{"compound": "Sc3TiO6", "space_group": "P-62m", "method": "r²SCAN", "density of states within about 0.2 eV of the Fermi energy [states/eV per atom]": 0.434, "electron spin polarization in an energy window around EF [%]": 64.05, "maximum atom-resolved spin moment [μ_B]": 0.533}
{"compound": "cubic Zr4Co4Sb3As", "space_group": "P-43m", "method": "GGA-PBE", "calculated lowest direct band-gap energy E_dir [eV]": 1.251}
{"compound": "orthorhombic Li2Mg", "space_group": "Cmcm", "system": "on the lattice of Li2In", "method": "GGA-PBE", "bulk modulus K [GPa]": 28}
{"compound": "hexagonal W6ZnSiSe6", "space_group": "P-6", "method": "PET-MAD-S 1.6 (machine-learned potential)", "cell volume per atom [Å³/atom]": 19}
{"compound": "hexagonal Sc2Ta2Al3", "space_group": "P6/mmm", "method": "WC", "remark": "doubtful: it includes the strain energy of another functional's geometry", "formation enthalpy [eV/atom]": -0.3}
{"compound": "SnZnS2", "system": "two-dimensional structure", "method": "HSE06@PBE", "remark": "doubtful", "ionization potential [eV]": 6.5}
{"compound": "Rb2ZnCoCl6", "space_group": "P-3m1", "method": "GGA-PBEsol", "formation enthalpy [eV/atom]": -1.3}
{"compound": "triclinic Na4TeO5", "space_group": "P-1", "method": "PBE0@PBE", "calculated electronic band gap [eV]": 4.4}
{"compound": "trigonal ZrMoSe3Te", "space_group": "P3m1", "system": "-2.4% biaxial strain in the (0001) plane", "method": "optB88-vdW", "cell volume per atom [Å³/atom]": 24}
{"compound": "Mg4In2SbAs", "space_group": "P4/mmm", "system": "on the lattice of Li4In2SbAs", "method": "GGA-PBEsol", "mean nearest-neighbour distance [angstrom]": 2.876, "avg. NN distance at the Mg site (13 neighbors) [angstrom]": 3.043}
{"compound": "cubic HfMo2", "space_group": "Fd-3m", "system": "+0.5% uniaxial strain along [110]", "method": "r²SCAN", "cell volume per atom [Å³/atom]": 18, "measured": "unstrained HfMo2 (Fd-3m): volume = 17.90 Å³/atom (diffraction)"}
{"compound": "hexagonal molybdenum monocarbide (MoC)", "space_group": "P63/mmc", "method": "GGA-PBEsol", "remark": "doubtful: it includes the strain energy of another functional's geometry", "formation enthalpy [eV/atom]": -0.1, "measured": "MoC (phase not stated): formation enthalpy = -8.368 kJ/mol, or -0.04336 eV/atom (298 K)"}
{"compound": "hexagonal TiSiC2", "space_group": "P63mc", "system": "+3% uniaxial strain along [0001], other dimensions held", "method": "GGA-PBE", "energy relative to the unstrained structure [meV per atom]": 10.97, "uniaxial tensile stress (negative in compression) [GPa]": 9.937}
{"compound": "monoclinic NbW3S3Se5", "space_group": "Cm", "method": "PBE+D3(BJ)", "shortest S–neighbor distance in the first coordination shell [angstrom]": 2.412, "maximum first-shell bond length around sulfur [angstrom]": 2.449}
{"compound": "AgNO3", "space_group": "R3m", "method": "SevenNet-l3i5 (machine-learned potential)", "formation enthalpy [eV/atom]": -0.3, "measured": "AgNO3 (Pbca): formation enthalpy = -124.4 kJ/mol (298 K)"}
{"compound": "lead bromide (PbBr2)", "system": "two-dimensional structure", "method": "DFT-LDA", "average two-dimensional elastic modulus E2D [N/m]": 14.16}